Simulation summary

crystal & symmetry & method & result & expt. \\
\hline
KNO3 & P6322 & HSE06 & calculated E$_g$ 5.04 eV & - \\
HgMg$_2$Sb$_2$ & P3m1 & r2SCAN+rVV10 & volume 26.0 Å3/atom & - \\
Tl3BiF6 & R3 & the Bethe-Salpeter equation (on r2SCAN's bands) & Bethe-Salpeter binding energy E$_b$ of the first singlet exciton 0.698 eV; energy separation from S$_1$ to the first bright excitonic state 0.000 meV; total oscillator strength of the lowest bright exciton 5.78 per nm³; lowest bright exciton oscillator strength for optimally polarised light 17.3 per nm³; exciton singlet–triplet splitting 484.7 meV & - \\
AlZnNa$_2$H$_2$ & R3m & r2SCAN & calculated E$_g$ 0.00 eV & - \\
Ta$_2$Ti$_3$Sb & P4/mmm & isotropic Eliashberg theory in PBEsol & isotropic Eliashberg T$_c$ 4.5 K & - \\
2H-tungsten sulfoselenide & P6$_3$mc & HSE06 & calculated minimum direct band gap 2.15 eV & WSeS (alloy, P63/mmc): optical gap = 1.77 eV (1 layer, micro-photoluminescence peak) \\
PtIrLa$_2$I & P$\bar{6}$m2 & r2SCAN+rVV10 & magnetic moment per atom 0.00 μ_B/atom & - \\
ZrHfO$_2$Se$_2$ & R3 & HSE06 & calculated minimum direct band gap 3.20 eV & - \\
NaNbB2O6 & Cc & r2SCAN+rVV10 & static dielectric constant ε$_0$ 10.7 & - \\
TiSiO4 & Cmmm & r2SCAN & volume 9.1 Å3/atom & - \\
WOI$_4$ & I4/m & r2SCAN+rVV10 & crystal density 6.34 g/cm^3; decomposition energy (negative if stable) -7 meV/atom; cohesive energy of the solid 3.49 eV per atom & - \\
Ti$_2$PbSrO$_6$ & P4mm & HSE06 & E$_{form}$ -2.81 eV per atom & - \\
Pb2HgO2Cl2 & C2/m & rev-vdW-DF2 & magnetic moment per atom 0.00 μ_B/atom & - \\
1T'''-molybdenum disulphide & - & r2SCAN+rVV10 & crystal density 4.79 g/cm^3; decomposition energy (negative if stable) 198 meV/atom; cohesive energy of the solid 4.85 eV per atom & MoS2 (P63/mmc): cohesive energy = 5.18 eV per atom; MoS2 (hexagonal, molybdenite, P63/mmc): density = 5.06 g/cm³ (288 K) \\
Rb$_2$GeI$_2$Br$_2$ & I4/mmm & r2SCAN+rVV10 & crystal density 4.07 g/cm^3; cohesive energy of the solid 2.93 eV per atom & - \\
Tl2LaTe3 & P-3m1 & r2SCAN+rVV10 & calculated E$_g$ 0.00 eV & - \\